Computed values

Calculations on AlF6KMn (Imma) with PBE+U yield a formation energy of -3.43 eV/atom.
With PBEsol, we obtain for Mn2Te3Zn (P-3m1) (-1.5% uniaxial strain along [0001], other dimensions held) a magnetic moment of 1.34 μB/atom.
Calculations on AgOSbTe (P3m1) with r2SCAN+rVV10 yield a calculated band gap of 0.00 eV.
With GW (G0W0 from PBE), we obtain for Br3PbTl (Pm-3m) a calculated smallest direct gap of 2.283 eV.
Calculations on a sheet of SnZr2S6 with r2SCAN yield an ionization potential of 6.99 eV.
Calculations on ScY2Al3N6 (P3m1) (on the lattice of ScIn2Al3N6) with PBEsol yield a hole mass (harmonic mean over directions) of 3.060 m_e.
Calculations on B2 RuSc (Pm-3m) (+1.5% uniaxial strain along [110]) with PBEsol yield a volume of 16.0 Å³/atom. Experiment gives unstrained RuSc (Pm-3m) a volume of 16.43 Å³/atom (diffraction).
With LDA, we obtain for Pt10HgPbSi2 (Pmmm) (-1.5% biaxial strain in the (100) plane, other dimensions held) a calculated band gap of 0.00 eV.
Calculations on mercury gallium telluride (I-4) with LDA yield a hole mass (harmonic mean over directions) of 0.139 m_e.
With rev-vdW-DF2, we obtain for GePb3S4 (Cm) (at 3 GPa) a hole mass (harmonic mean over directions) of 0.218 m_e.
With r2SCAN, we obtain for La3O9Sc2Ti (Cmmm) (on the lattice of La3TiAl2O9) a mean distance to the nearest neighbour of 2.059 Å and a mean distance from the Sc site to its 6 nearest neighbours of 1.939 Å.
Calculations on Sr2IrPdO6 (I4/m) with PET-OMat-S (machine-learned potential) yield a lowest optical phonon at the zone centre (negative if imaginary) of -83.79 cm⁻¹.
Calculations on I2NaTl (P4/mmm) (on the lattice of TlInI2) with PBEsol (remark: without LO-TO splitting) yield a highest zone-center phonon of 103 cm-1.
Calculations on CdZnTe2 (P3m1) with Stillinger-Weber (force field) (remark: without LO-TO splitting) yield a highest zone-center phonon of 265 cm-1.
With HSE06@PBE, we obtain for a 2D sheet of Sb2SeTe2 (+3% uniaxial strain along a shortest lattice vector, other dimensions held) an ionization potential of 5.32 eV.
Calculations on Al7As3PSb3 (P1) with PBEsol yield a hole mass (harmonic mean over directions) of 0.216 m_e.
With r2SCAN, we obtain for wurtzite GaP (P63mc) (+1.5% biaxial strain in the (0001) plane, other dimensions held) (remark: without LO-TO splitting) a highest zone-center phonon of 366 cm-1. When unstrained GaP (F-43m) is measured, the highest zone-centre phonon is 364.2 cm⁻¹ (far-infrared ellipsometry).
With MACE-MPA-0 (machine-learned potential), we obtain for rubidium chloride (Pm-3m) (+2.4% biaxial strain in the (110) plane) an energy relative to the unstrained cell of 3.016 meV/atom and a mean in-plane stress, positive in tension of 0.611 GPa.
Calculations on AgAu2CuSn2 (Immm) (-2% biaxial strain in the (010) plane) with PBE yield a density of states within about 0.2 eV of the Fermi level of 0.336 states/eV per atom and a mean in-plane stress, positive in tension of -2.217 GPa.
Calculations on Be3O4V (Pm-3m) with PBEsol yield a density of 4.049 g/cm³, a mean distance to the nearest neighbour of 1.938 Å, a lattice constant a of 3.876 Å and a mean distance from the Be site to its 6 nearest neighbours of 1.938 Å.
With PBE, we obtain for SrHfP6 (Cm) a density of states within about 0.2 eV of the Fermi level of 0.284 states/eV per atom.
With PBE, we obtain for beta-B2HfO5 (+4.5% shear strain between [001] and [010]) an electron effective mass of 2.13 m_e.
Calculations on anatase (titanium dioxide) (+1% biaxial strain in the (001) plane) with GFN1-xTB (tight binding) yield a calculated smallest direct gap of 1.750 eV. In the lab, unstrained TiO2 (anatase, I41/amd) shows a smallest direct gap of 3.5 eV.
With MS2, we obtain for Hf2IrNbO8 (Cmm2) (-2.4% uniaxial strain along [100]) a calculated smallest direct gap of 0.815 eV.
With PET-OMAD-S+D3(BJ) (machine-learned potential), we obtain for LiAlH4 (I41/a) (+1% uniaxial strain along [001]) a volume of 7.9 Å³/atom. Experiment gives unstrained LiAlH4 (P21/c) a volume of 11.47 Å³/atom (diffraction).
With r2SCAN+rVV10, we obtain for C2GaTa (P63mc) a volume of 13.3 Å³/atom.
With PBEsol, we obtain for O6SnSr2Ti (P4/mmm) a lattice constant a of 5.619 Å, a lattice constant c of 3.989 Å, a density of 5.772 g/cm³ and a mean distance to the nearest neighbour of 2.130 Å.
Calculations on ordered Ba0.5Sr0.5RuO3 (Imm2) with SevenNet-0 (machine-learned potential) yield a volume of 13.0 Å³/atom.
Calculations on ordered Cs0.5Na0.5Cl (Cmcm) with PBE0@PBE yield a calculated band gap of 6.91 eV.
Calculations on SSb2SeTe (R3m) with PBE+D3 yield an electron effective mass of 0.25 m_e.
With r2SCAN, we obtain for BC3Ti6 (Amm2) a density of 5.090 g/cm³, a mean distance to the nearest neighbour of 2.156 Å, a lattice constant a of 3.129 Å, a lattice constant b of 8.617 Å, a lattice constant c of 8.084 Å and a mean distance from the Ti site to its first shell of neighbours of 2.440 Å.
With PW91, we obtain for C2SiTi (R3m) (+1.5% biaxial strain in the (0001) plane) a calculated band gap of 1.33 eV.